tetragonal IrV (110) (thickness t = 11.5 Å) was studied in PBEsol, where its E_surf equals 3.31 J m-2.

Within PBE, the As_{Ge} defect (site 2 of 2) in CGe2Si5 (space group R3m) (1 in every 8 substituted) is found to have a lattice parameter along the a axis of 3.757 Å, a unit-cell edge length c of 36.88 Å, a ⟨d_NN⟩ (dopant site, 4-fold coordination) of 2.423 Å and a relative change in volume per atom of 0.239 %.

Within PBEsol, ZrTiCu2 (110) (space group P4/mmm) (thickness t = 8.9 Å) is found to have a net magnetization of 0.01 μB/atom.

MoNiSi (110) (space group F-43m) (thickness t = 5.9 Å) was studied in MACE-MPA-0 (machine-learned potential), where its E_surf equals 1.83 J m-2.

Within PBEsol, WRu (11-20) (space group R-3m) (thickness t = 4.1 Å) is found to have an electron work function of 4.18 eV.

ZrTi2N3 (space group P-3m1) was studied in BLYP, where its density of states N(E) averaged over approximately E_F ± 0.2 eV equals 0.379 states/eV per atom.

LaPd2Sb2 (space group P4/nmm) was studied in PBE, where its formation energy equals -0.88 eV atom⁻¹.

In substituting for Cd (next to 3 Se and 1 Te) in Cd3Hg3Se2Te4 (space group P3m1) (1 in 9) was studied in PBEsol, where its lattice parameter along the a axis equals 4.526 Å, its unit-cell edge length c equals 22.02 Å, its ⟨d_NN⟩ (dopant site, 4-fold coordination) equals 2.786 Å and its relative change in volume per atom equals 0.818 %.

NaLiNb2O6 (space group R3) was studied in LDA, where its cell volume per atom equals 11.0 Å^3/atom.

Within BLYP, CoPt2Ni (space group Pmmm) (remark: doubtful: it includes the strain energy of another functional's geometry) is found to have a formation energy of -0.01 eV atom⁻¹.

Within LDA, a neutral As vacancy (site 2 of 2) in Al4PAs3 (space group Amm2) (32-atom cell) (remark: doubtful: the moment doesn't fit the electron count, so bands are partly filled on this k-mesh) is found to have a total spin moment per cell of 0.555 μ_B and a largest single-site spin moment (m_max) of 0.162 μ_B.

The (100) surface of Ni2InBi (space group Pmn21) (4.0 Å film) was studied in r2SCAN (remark: doubtful: it includes the strain energy of another functional's geometry), where its E_surf equals 0.71 J m-2.

L12 MnNi3 (111) (thickness t = 8.1 Å) was studied in LDA, where its density of states N(E) averaged over approximately E_F ± 0.2 eV equals 1.122 states/eV per atom, its electron spin polarization in an energy window around E_F equals -24.32 % and its largest single-site spin moment (m_max) equals 3.818 μ_B.

The neutral V_{Te} defect (3-fold site) in MnBi2Te4 (space group R-3m) (biaxially strained by +3% in the (0001) plane, supercell of 28 atoms, pure-element chemical potentials) was studied in rev-vdW-DF2, where its ΔE_f equals 1.58 eV.

Within PBEsol, the neutral V_{Nb} defect (next to 4 As and 2 P) in TaNbAsP (space group Cm) (36 atoms/cell) is found to have a calculated occupied-unoccupied gap of 0.000 eV.

CdHg3I8 (space group Pmm2) was studied in LDA, where its effective mass of electrons equals 0.18 m₀.

Within PBEsol, BaSrZn2O2S2 (010) (space group Amm2) (thickness t = 7.7 Å) is found to have an average nearest-neighbor distance of 2.184 Å, a film thickness t from the outermost nuclear positions of 5.955 Å and a separation of the closest pair of atoms of 1.842 Å.

Within r2SCAN, a film with its surfaces parallel to the (001) planes of NbB (approx. thickness 8 Å, Ta instead of the outermost Nb) is found to have an electron work function of 3.62 eV.

Na3PN2O6 (space group Imm2) was studied in SevenNet-0 (machine-learned potential), where its cell volume per atom equals 15.4 Å^3/atom.

Sc2O3 (100) (space group C2/m) (thickness t = 16.9 Å) was studied in PW91, where its ionization potential equals 6.58 eV.

The As_{Se} defect in MoSeTe (space group P-6m2) (with 25% arsenic) was studied in LDA, where its calculated occupied-unoccupied gap equals 0.000 eV.

Within r2SCAN, SrCuP (11-20) (space group P6_3/mmc) (thickness t = 4.1 Å) is found to have an ionization potential of 3.40 eV.

Sn2Ge3Se2Te2S (space group Cm) was studied in HSE06, where its calculated VBM–CBM gap equals 0.63 eV.

Within PBE, Cs3RbPt2Cl12 (space group P-4m2) is found to have a formation energy of -1.31 eV atom⁻¹.

In experiments on MgO (Fm-3m), the mean surface energy is 1 J/m² (298 K, in vacuum or inert gas). MgO (110) (thickness t = 14.9 Å) was studied in r2SCAN+D4 (remark: doubtful: it includes the strain energy of another functional's geometry), where its E_surf equals 2.64 J m-2.

zinc-blende SiGe (110) (11.8 Å thick hydrogen-passivated film) was studied in r2SCAN, where its ionization potential equals 4.59 eV.

A freestanding sheet of FeNbSe4 (space group Cm) (1-layer slab) was studied in PBE+D3(BJ), where its formation energy equals -0.48 eV atom⁻¹.

Within r2SCAN, TiO2 (001) (space group Pnma) (thickness t = 13.5 Å) is found to have an average nearest-neighbor distance of 1.840 Å, a film thickness t from the outermost nuclear positions of 12.33 Å and a separation of the closest pair of atoms of 1.779 Å.

Ge (111) (6.6 Å thick hydrogen-passivated film) was studied in LDA, where its calculated VBM–CBM gap equals 0.89 eV.

A freestanding sheet of bulk Janus 3R-MoSSe (thickness of 2 layers) was studied in PBE+D3(BJ), where its cleaving energy equals 0.61 J m-2.

In experiments on Na2MoO4 (Fd-3m), the refractive index is 1.714 (powder, at 589 nm, grain immersion). Within r2SCAN, cubic Na2MoO4 is found to have a mean high-frequency relative permittivity of 2.806, a directionally averaged long-wavelength refractive index of 1.675 and a refractive index difference n_e − n_o of 0.000.

Within PBEsol, the (100) surface of BaAg2As2 (space group I4/mmm) (9.0 Å film) is found to have a density of states N(E) averaged over approximately E_F ± 0.2 eV of 0.236 states/eV per atom.